First-principles data

Within DFT-PBEsol, MgZrIrIn in F-43m (uniaxially strained by +3% along [110]) is found to have a volume of 17.8 Å³/atom.
Within DFT-r2SCAN, ordered BeS0.5Se0.5 in P-4m2 is found to have a volume of 15.8 Å³/atom.
CaCdMgSi2 in I-4m2 was studied in PET-MAD-S 1.6 (machine-learned potential), where its volume equals 21.0 Å³/atom.
Within rigid-ion Morse (force field), ordered Mg0.75Zn0.25O in C2/m (biaxially strained by -1.6% in the (010) plane) is found to have a volume of 9.2 Å³/atom.
Ag2ZnPbTe4 in I-42m (at 3 gigapascals) was studied in DFT-HSE06, where its volume equals 31.1 Å³/atom.
Within DFT-PBEsol, Sc2N in R-3m is found to have a volume of 15.6 Å³/atom.
Within DFT-HSE06, Ca4AuCu in I422 (biaxially strained by -2% in the (001) plane) is found to have a volume of 29.3 Å³/atom.
SnC2N2S2 in P-1 was studied in r2SCAN+rVV10, where its volume equals 19.5 Å³/atom. Experimentally, it has a volume of 19.85 Å³/atom (diffraction).
NiPt2Au9 in C2/m was studied in DFT-HSE06, where its volume equals 16.6 Å³/atom.
Within HISS+SOC, Ti2AuB2 in Cmmm is found to have a volume of 11.5 Å³/atom.
Within DFT-PBEsol, ordered HgS0.5Te0.5 in P3m1 is found to have a volume of 30.0 Å³/atom.
Within SG4, SrZn2PtGe in I4mm is found to have a volume of 19.5 Å³/atom.
Ca3GaO in Pm-3m (biaxially strained by -1.6% in the (001) plane) was studied in TM (remark: doubtful: the k-mesh, or the interpolation on it, may be too coarse), where its volume equals 21.3 Å³/atom.
ordered Ge0.5Si2.5C in Amm2 was studied in TPSS, where its volume equals 15.2 Å³/atom.
Cd5ZnSe2S2Te2 in Cm was studied in DFT-HSE06, where its volume equals 28.7 Å³/atom.
Within DFT-HSE06, BaGaSi in P4/nmm is found to have a volume of 27.9 Å³/atom.
SrAgSCl in P4/nmm was studied in r2SCAN+D3(BJ)-ATM, where its volume equals 22.7 Å³/atom.
Within TM, SrCl2 in Pnma is found to have a volume of 29.3 Å³/atom. Measurements on SrCl2 (Fm-3m) find a volume of 28.23 Å³/atom (diffraction).
Cu3AgCl4 in I-42m (-1.6% biaxial strain in the (001) plane) was studied in MACE-MPA-0+D3(BJ) (machine-learned potential), where its volume equals 20.6 Å³/atom.
Within SevenNet-0 (machine-learned potential), Ag2AuSF2 in C2/c (remark: doubtful: it relaxed to a cell whose proportions differ from the given one's by over 8%) is found to have a volume of 17.7 Å³/atom.
Cd3SeTe2 in P-3m1 was studied in DFT-PBEsol, where its volume equals 25.4 Å³/atom.
AgCu2 in P63/mmc was studied in MACE-MPA-0 (machine-learned potential), where its volume equals 14.3 Å³/atom.
Within WC, MgLuCu2 in Fm-3m is found to have a volume of 16.5 Å³/atom.
Within r2SCAN0+SOC, Sn7Se5Te2 in R-3m is found to have a volume of 28.3 Å³/atom.